Computed values

compound	space group	system	theory	volume [Å³ per atom]	observed
Co1 Cu1 Nb1	Imma	[001] axis strained uniaxially by +2.4%	DFT-PBEsol	12.8	-
Ge1 N8 Si5	Pm	[100] axis strained uniaxially by -0.8%	CHGNet 0.3.0 (machine-learned potential)	11.0	-
inverse spinel Cd2SnO4	Imma	-	PET-OMAD-S (machine-learned potential)	14.0	Cd2SnO4 (Pbam): volume = 12.51 Å³/atom (diffraction)
Ga2AlSb3	C2/m	-2% biaxial strain in the (001) plane	DFT-r2SCAN	22.7	-
C1 Nb1 Ta1	P3m1	[0001] axis strained uniaxially by -1.5%	PET-OMAD-S (machine-learned potential)	13.6	-
A-type Y2O3	P-3m1	+3% isotropic strain within the (11-20) plane	MS2	13.9	unstrained Y2O3 (Ia-3): volume = 14.81 Å³/atom (diffraction)
MgZnSe2	P3m1	-	DFT-PBE	25.3	-
As3 In4 Sb1	P-43m	-	r2SCAN+D3(BJ)-ATM	29.8	-
Ba4 Bi1 Sb1	I4mm	-	DFT-PBE	45.4	-
geikielite (MgTiO3)	R-3	-	rigid-ion Morse (force field)	10.6	volume = 10.26 Å³/atom (diffraction)
Co1 Pt1	R-3m	under 4 GPa	EAM (force field)	12.7	Co1 Pt1 (P4/mmm) at ambient pressure: volume = 13.34 Å³/atom (diffraction)
C1 Ge1 Si2	Cm	+1% isotropic strain within the (001) plane	DFT-PBEsol	15.3	-
Nb1 O6 Pb2 Zr1	P4/mmm	[001] axis strained uniaxially by +2%	DFT-PBEsol	13.8	-
Ni1 Rb3 Sn4	Pmmn	-	DFT-PBE	39.2	-
CdAsTe3	C2/m	-	PBE+D3(BJ)	30.8	-
Cd1 Cl2	R-3m	-	PBE+D3	25.4	volume = 24.94 Å³/atom (diffraction)